Calculated properties

formula	symmetry	case	theory	remark	result	measured
SnInSb	P3m1, #156	-	LAK	-	mean density of states in a window of roughly ±0.2 eV centred on E_F 0.359 states/eV per atom; average v_F 7.407 10⁵ m/s	-
MgY2Ag	P4/mmm	-	LAK	-	mean density of states in a window of roughly ±0.2 eV centred on E_F 0.828 states/eV per atom; average v_F 3.581 10⁵ m/s	-
WRuCoNi	Pmmm	+1% biaxial strain in the (001) plane	rev-vdW-DF2	-	mean density of states in a window of roughly ±0.2 eV centred on E_F 0.759 states/eV per atom; average v_F 2.687 10⁵ m/s; spin polarisation of the electronic states near the Fermi level -30.36 %; maximum atom-resolved spin moment 0.567 μB	-
SrMgZnAl	F-43m	at 1.5 GPa	LDA+U	-	mean density of states in a window of roughly ±0.2 eV centred on E_F 0.328 states/eV per atom; average v_F 8.614 10⁵ m/s	-
BaO2	Fm-3m, #225	-	HISS+SOC	doubtful: the run may have ended in a false, metastable or unconverged electronic or spin state	mean density of states in a window of roughly ±0.2 eV centred on E_F 0.982 states/eV per atom; average v_F 1.154 10⁵ m/s	-
CuYAs	P-6m2, #187	-	hybrid DFT (HSE06)	-	mean density of states in a window of roughly ±0.2 eV centred on E_F 0.384 states/eV per atom; average v_F 5.463 10⁵ m/s	-
Ga3ZnTi3Ge2	P-62m, #189	in the unit cell of Sc3ZnGa3Ge2	OFR2	-	mean density of states in a window of roughly ±0.2 eV centred on E_F 0.806 states/eV per atom	-
WNbSiC3	P3m1, #156	-	r2SCAN+rVV10	-	mean density of states in a window of roughly ±0.2 eV centred on E_F 0.397 states/eV per atom	-
GaAl5	P-6m2	-	BLYP	-	mean density of states in a window of roughly ±0.2 eV centred on E_F 0.369 states/eV per atom	-
ZrTe2	R-3m	-	r2SCAN+rVV10	-	mean density of states in a window of roughly ±0.2 eV centred on E_F 0.216 states/eV per atom; average v_F 4.318 10⁵ m/s	-
PtCuWV	Pmmm, #47	-	rev-vdW-DF2	-	mean density of states in a window of roughly ±0.2 eV centred on E_F 1.002 states/eV per atom; average v_F 3.468 10⁵ m/s	-
alpha-Ti	P6_3/mmc, #194	-1% strain applied along the [0001] axis	DFT (r2SCAN)	-	mean density of states in a window of roughly ±0.2 eV centred on E_F 0.927 states/eV per atom; average v_F 3.148 10⁵ m/s; isotropically averaged Drude plasma energy 3.981 eV; intraband plasma frequency ω_p (E ∥ ab) 3.953 eV; unscreened plasma frequency along c 4.036 eV; directionally averaged resistivity–mean free path product 11.81 10⁻¹⁶ Ω m²	unstrained Ti (P63/mmc): plasma energy = 2.52 eV (Drude fit by eye to infrared optical constants)